HfSnSSe3 (P3m1), Te at the S position (Te_S), 1-in-4 replacement by PBE0@PBE -> theoretical widest gap near the Fermi level 1.742 eV, theoretical gap between filled and empty levels 1.742 eV
Al5PAs2Sb2 (Cm), neutral Sb-on-Al antisite defect (Sb_Al) (next to 3 As and 1 Sb), supercell size: 30 atoms by DFT (LDA) -> theoretical widest gap near the Fermi level 0.304 eV, theoretical gap between filled and empty levels 0.258 eV
Na4Br3Cl (Pm-3m), Te at the Br position (Te_Br), 16.7% Te doping by r2SCAN+rVV10 -> theoretical widest gap near the Fermi level 2.841 eV, theoretical gap between filled and empty levels 0.000 eV
Ba2LaSbO6 (R-3), F at the O position (F_O), 1-in-24 replacement by B3LYP -> theoretical widest gap near the Fermi level 2.342 eV, theoretical gap between filled and empty levels 1.161 eV, largest spin moment on one atom 0.275 μB
In2AlP2As (P3m1) by DFT-PBE -> theoretical widest gap near the Fermi level 0.461 eV, theoretical gap between filled and empty levels 0.461 eV
HfSiC2 (R3m), at a (0001) biaxial strain of +2.25%, indices referred to the ordered structure's axes by DFT (LDA) -> theoretical widest gap near the Fermi level 1.324 eV, theoretical gap between filled and empty levels 1.324 eV
Al2Se2ClBr (Pmm2), O at the Br position (O_Br), biaxially strained by -1.2% in the ordered crystal's own (001) plane, 1 out of 4 by PBE+D4 -> theoretical widest gap near the Fermi level 1.121 eV, theoretical gap between filled and empty levels 0.000 eV
Ge3Si3N8 (Pm), C at the N position (C_N) (site 4 of 8), 1-in-16 replacement by HSE06@PBE -> theoretical widest gap near the Fermi level 2.506 eV, theoretical gap between filled and empty levels 2.169 eV, net spin moment of the cell 1 μB, largest spin moment on one atom 0.245 μB
GaAl4As3Sb2 (Cm) by HSE06@PBE -> theoretical widest gap near the Fermi level 0.975 eV, theoretical gap between filled and empty levels 0.975 eV
Cu4InGa3O8 (P2/m), neutral In-on-Ga antisite defect (In_Ga) (site 2 of 3), supercell size: 32 atoms by rVV10 -> theoretical widest gap near the Fermi level 0.753 eV, theoretical gap between filled and empty levels 0.753 eV
Al2B3N5 (C2), neutral vacant B site (Va_B) (site 2 of 2), supercell size: 30 atoms by PBE0@PBE -> theoretical widest gap near the Fermi level 2.170 eV, theoretical gap between filled and empty levels 2.098 eV, net spin moment of the cell 3 μB, largest spin moment on one atom 0.234 μB
scheelite-type calcium selenate, neutral vacant Ca site (Va_Ca), supercell size: 24 atoms by DFT-r2SCAN -> theoretical widest gap near the Fermi level 4.099 eV, theoretical gap between filled and empty levels 0.041 eV
MoSSe (P-3m1), at a (0001) biaxial strain of -3%, indices referred to the ordered structure's axes by DFT (LDA) -> theoretical widest gap near the Fermi level 0.610 eV, theoretical gap between filled and empty levels 0.610 eV; vs experiment: MoSSe (P3m1): optical gap 1.78 eV (film, 1 layer, 0 K, photoluminescence of the neutral exciton)
InGa2AlO6 (Cm), neutral O vacancy (next to 2 Al, 1 Ga and 1 In), 30-atom cell by DFT-PBEsol -> theoretical widest gap near the Fermi level 2.042 eV, theoretical gap between filled and empty levels 2.042 eV
MgAl2SiO6 (P-3m1), Au at the Mg position (Au_Mg), 1-in-4 replacement by HSE06+D3(BJ) (remark: doubtful: the moment doesn't fit the electron count, so bands are partly filled on this k-mesh) -> theoretical widest gap near the Fermi level 0.825 eV, theoretical gap between filled and empty levels 0.000 eV, net spin moment of the cell 1.5 μB, largest spin moment on one atom 0.600 μB
CsRb3Au4 (P4/mmm), Cd at the Au position (Cd_Au), 12.5% Cd doping by DFT-PBE -> theoretical widest gap near the Fermi level 0.266 eV, theoretical gap between filled and empty levels 0.000 eV
NiBr2, sheet by DFT-r2SCAN -> theoretical widest gap near the Fermi level 1.851 eV, theoretical gap between filled and empty levels 1.851 eV
rhombohedral BiAlO3 (R3c), Hf substituting for Bi, 12.5% Hf by DFT-PBEsol -> theoretical widest gap near the Fermi level 2.868 eV, theoretical gap between filled and empty levels 0.000 eV
InAlSb2 (P-4m2) by DFT-r2SCAN -> theoretical widest gap near the Fermi level 0.931 eV, theoretical gap between filled and empty levels 0.931 eV
cuprite (copper(I) oxide) by mBJ -> theoretical widest gap near the Fermi level 0.839 eV, theoretical gap between filled and empty levels 0.839 eV; vs experiment: band gap 2.17 eV (cubic, 298 K)
PbSiC2 (R3m), neutral Si-on-Pb antisite defect (Si_Pb), 28-atom supercell, -1% in-plane biaxial strain, (0001)-oriented in the ordered crystal's frame by PBE+D3(BJ) -> theoretical widest gap near the Fermi level 0.752 eV, theoretical gap between filled and empty levels 0.752 eV
In2AlAs3 (P3m1) by PBE0 -> theoretical widest gap near the Fermi level 1.477 eV, theoretical gap between filled and empty levels 1.477 eV
GaAl2N3 (Cmc2_1), neutral Ga-on-Al antisite defect (Ga_Al) (site 2 of 2), supercell size: 48 atoms by r2SCAN+D3(BJ) -> theoretical widest gap near the Fermi level 3.919 eV, theoretical gap between filled and empty levels 3.919 eV; vs experiment: GaAl2N3 (alloy, P63mc): band gap 4.87 eV (film, optical transmittance and reflectance)
CdBe3S3Se (P3m1), neutral vacant S site (Va_S) (site 3 of 3), supercell size: 32 atoms by DFT-r2SCAN -> theoretical widest gap near the Fermi level 0.993 eV, theoretical gap between filled and empty levels 0.993 eV
In2SeS (P-6m2), Hg substituting for In (next to 1 In and 3 Se), 6.25% Hg by HSE06+D3(BJ) -> theoretical widest gap near the Fermi level 0.753 eV, theoretical gap between filled and empty levels 0.000 eV
GeSi2O6 (C2) by HSE06@PBE -> theoretical widest gap near the Fermi level 6.492 eV, theoretical gap between filled and empty levels 6.492 eV
In4GaP5 (Cm) by PBE0@PBE -> theoretical widest gap near the Fermi level 1.705 eV, theoretical gap between filled and empty levels 1.705 eV; vs experiment: Ga0.2In0.8P (alloy, F-43m): band gap 1.54 eV (single crystal, 300 K, direct, absorption)
Sn3Ge2SiN8 (C2/m) by DFT (LDA) -> theoretical widest gap near the Fermi level 1.067 eV, theoretical gap between filled and empty levels 1.067 eV
wurtzite SnC (P63mc) by r2SCANh -> theoretical widest gap near the Fermi level 1.630 eV, theoretical gap between filled and empty levels 1.630 eV
Sr2ZrTiO6 (I4/m) by LDA+U -> theoretical widest gap near the Fermi level 2.790 eV, theoretical gap between filled and empty levels 2.790 eV
Mg2SSe (C2/m), neutral Se vacancy, under -2.4% of biaxial strain in the (11-20) plane ({110} on the underlying cubic axes), 72-atom cell by HSE06@PBE -> theoretical widest gap near the Fermi level 1.643 eV, theoretical gap between filled and empty levels 1.643 eV
In5P3As2 (Cm), neutral vacant P site (Va_P) (site 1 of 3), supercell size: 30 atoms by optB86b-vdW -> theoretical widest gap near the Fermi level 0.425 eV, theoretical gap between filled and empty levels 0.000 eV; vs experiment: In5P3As2 (alloy, F-43m): band gap 0.93 eV (film, 4 K, photoluminescence)